First-principles data

InGa3AlP5 (R3m), (11-20) surface, 7.8 Å film; DFT (LDA); electron affinity (EA): 4.37 eV
trigonal IrCo3Ni2 (P-3m1), (10-10) facet, 6.6 Å film; DFT-PBEsol; vacuum work function: 4.88 eV
BaCdSbF (P4/nmm), (100) surface, 7.0 Å film; DFT-PBE; ionization energy: 3.22 eV
HfSnSe3Te (P3m1); r2SCAN+rVV10; DOS within ~0.4 eV of EF: 0.097 states/eV per atom
triclinic ordered Si0.5Ge0.5 (P1), neutral Si vacancy (V_Si) (site 4 of 4), 32-atom cell; r2SCAN0; total spin moment ms of the cell: 0.000 Bohr magnetons; highest spin moment of any atom: 0.001 Bohr magnetons
IrPt2Ni5Si8 (Pm), neutral Pt-on-Ni antisite (site 4 of 5), 32-atom cell, from the pure elements; SevenNet-l3i5 (machine-learned potential); defect formation energy: -0.24 eV
rock-salt CdO; DFT-PBEsol; volume: 12.9 Å3/atom [experimental value: volume = 12.94 Å³/atom (diffraction)]
tetragonal Pd3Cu (I4/mmm), neutral Pd-on-Cu antisite (Pd_Cu), 32-atom cell; DFT-PBEsol; mean radial shift ⟨Δr⟩ of the defect's first neighbours (negative if inward): 0.028 Å; max. displacement of host atoms: 0.031 Å
rock-salt GeC, C-site B (B_C), 1 in 16; DFT (r2SCAN); DOS within ~0.4 eV of EF: 0.327 states/eV per atom
hexagonal Pt2Si (P-62m), (10-10) facet, 11.2 Å film; DFT-PBEsol; average nearest-neighbour interatomic distance: 2.400 Å; z_max − z_min of the slab's atomic positions: 9.559 Å; shortest interatomic distance d_min: 2.303 Å
LiZrTa (P63/mmc); DFT-PBE; formation energy: 0.34 eV per atom
monoclinic W2MoS5Se (Cm); r2SCAN+D3(BJ); length of lattice vector a: 12.63 Å; b: 3.192 Å; cell length c: 9.672 Å; calculated density: 7.058 g/cm^3; average nearest-neighbour interatomic distance: 2.413 Å; β (conventional cell): 122.0 degrees
orthorhombic CoNiSi2 (Pmc2_1), (0 1 0) facet, 11.7 Å film; DFT (r2SCAN); DOS within ~0.2 eV of EF: 0.449 states/eV per atom
Zr3Se2S4, sheet; DFT-PBE (remark: doubtful); electron effective mass: 0.46 m0
4H-SiC, (10-10) facet, 5.4 Å film, hydrogen-capped; DFT-PBE; electron affinity (EA): 1.95 eV
trigonal TiCrSe2 (P-3m1); MACE-MPA-0 (machine-learned potential); volume: 18.3 Å3/atom